[LDA] GeC (space group P6_3/mmc): calculated Eg = 1.00 eV
[PBE] Nb3TaO8 (space group C222), [100]–[001] shear strain: +1.5%: near-Fermi-level density of states (DOS, window half-width ≈ 0.4 eV) = 0.195 states/eV per atom
[PBEsol] GeSiAs2O (space group Cc): directionally averaged hole effective mass (harmonic mean) = 0.495 m_0, modulus of rigidity (Hill average) = 24.98 GPa, Hill Young's modulus EH = 58.36 GPa, VRH Poisson's ratio = 0.168, longitudinal sound speed in the polycrystalline material = 3.799 km s⁻¹
[MACE-MPA-0 (machine-learned potential)] Si2N2O (space group Cmc21): volume per atom = 12.2 Å³ per atom [experimental value: volume = 11.70 Å³/atom (diffraction)]
[PBEsol] SnGe (space group F222), -2.4% isotropic strain within the (100) plane: longest Sn–neighbour distance in the first coordination sphere = 3.111 Å, lattice strain Δd/d0 of the (100) planes = 2.382 %
[PBE] Sc6AlN7 (space group R-3m): volume per atom = 11.1 Å³ per atom
[LDA] Cr3NiBi4 (space group P-3m1), lattice parameters set to Cr3NiSb4 values: magnetic moment = 1.25 μB/atom
[PBEsol] Co3S4 (space group Fd-3m), +1.5% uniaxial strain along [001]: calculated Eg = 0.00 eV
[PET-OMAD-S (machine-learned potential)] TlInN2 (space group Cm), [001]–[010] shear strain: +1.5%: strain energy per atom = 0.475 meV per atom, τ_shear = 0.620 GPa
[PBE] InAu7O4 (space group C2/m): Debye temperature (elastic) = 88.23 K
[PBEsol] C14 ScFe2 (space group P6_3/mmc), ferromagnetic order: magnetic moment = 0.81 μB/atom [experimental value: ScFe2 (P63/mmc): net moment = 0.773 μB/atom (at 4 K, from magnetisation isotherms, on a powder)]
[PBE] GaAlO3 (space group Cm), -3% biaxial strain in the (001) plane: longest O–neighbour distance in the first coordination sphere = 2.051 Å, lattice strain Δd/d0 of the (001) planes = 1.928 %
[r2SCAN] HgTe2I (space group Pmma): calculated Eg = 0.00 eV
[r2SCAN] YNbO4 (space group P2_1): calculated Eg = 3.04 eV [experimental value: YNbO4 (monoclinic fergusonite, C2/c): band gap = 4.55 eV (powder, UV-vis diffuse reflectance)]
[r2SCAN+rVV10] SnPtS2Se2 (space group Pm) (remark: doubtful: it includes the strain energy of another functional's geometry): formation enthalpy = -0.48 eV/atom
[PBEsol0] Sc2Ge2Se2S3 (space group P3m1), +0.5% isotropic strain within the (0001) plane: calculated direct band gap = 1.932 eV
[r2SCAN+D3(BJ)] SiC (space group P-6m2): near-Fermi-level density of states (DOS, window half-width ≈ 0.2 eV) = 0.257 states/eV per atom, mean Fermi speed = 11.48 10⁵ m/s, energy relative to the Pmma phase = 941.5 meV per atom
[HSE06@PBE] CdZnF4 (space group Cmmm): calculated direct band gap = 5.332 eV
[LDA] antiperovskite Co3SnC: magnetic moment = 0.18 μB/atom
[PBE] Al2AsSb (space group C222), uniaxial strain ∥ [100]: -1.5%: strain energy per atom = 1.187 meV per atom, uniaxial stress (tension positive) = -0.931 GPa
[LDA] In4ClI3 (space group P3m1) (remark: without LO-TO splitting): highest phonon wavenumber at q = 0 (without LO–TO splitting) = 201 cm-1
[r2SCAN] InGaPSb (space group R3m): single-crystal elastic constant C33 = 122.6 GPa, single-crystal elastic constant C44 = 29.08 GPa, VRH Poisson's ratio = 0.260, theoretical Vickers hardness (Hv, empirical model) = 5.191 GPa, longitudinal sound speed in the polycrystalline material = 4.540 km s⁻¹, polycrystalline transverse sound velocity = 2.585 km s⁻¹
[PBEsol] Li2HfF6 (space group P-31m) (remark: doubtful): electron effective mass m* = 3.91 m_0
[PBE] VTaO4 (space group I-4m2), -3% biaxial strain in the (110) plane, other dimensions held: near-Fermi-level density of states (DOS, window half-width ≈ 0.2 eV) = 0.420 states/eV per atom, electron spin polarization in an energy window around EF = 89.77 %, maximum local spin moment = 1.966 μB
[PBEsol] TaNbW2O8 (space group Cmm2): volume per atom = 11.4 Å³ per atom
[PBEsol] IrCuAl4 (space group I422): near-Fermi-level density of states (DOS, window half-width ≈ 0.2 eV) = 0.383 states/eV per atom
[MACE-MPA-0 (machine-learned potential)] cubic perovskite BaRuO3 (space group Pm-3m), external pressure of 4 GPa: lowest zone-center optical phonon frequency (negative if imaginary) = 132.2 cm-1
[PBEsol] Y4InN5 (space group R-3m), on the lattice of Sc4InN5: electron effective mass m* = 0.25 m_0
[PBE+D3(BJ)] antiperovskite Ca3PbO: longitudinal sound speed in the polycrystalline material = 4.843 km s⁻¹, polycrystalline transverse sound velocity = 3.083 km s⁻¹, Debye temperature (elastic) = 356.4 K
[PBE] AlAs, -2% isotropic strain within the (001) plane (remark: without LO-TO splitting): highest phonon wavenumber at q = 0 (without LO–TO splitting) = 357 cm-1 [experimental value: unstrained AlAs (zinc blende, F-43m): highest zone-centre phonon = 363 cm⁻¹ (Raman)]
[HSE06@PBE] K3TaO8 (space group I-42m), (001)-plane biaxial strain: +1.5%, cell clamped out of plane: calculated direct band gap = 5.733 eV
[PET-OMat-S (machine-learned potential)] Pd4GeSi (space group P-6m2): lowest zone-center optical phonon frequency (negative if imaginary) = -99.14 cm-1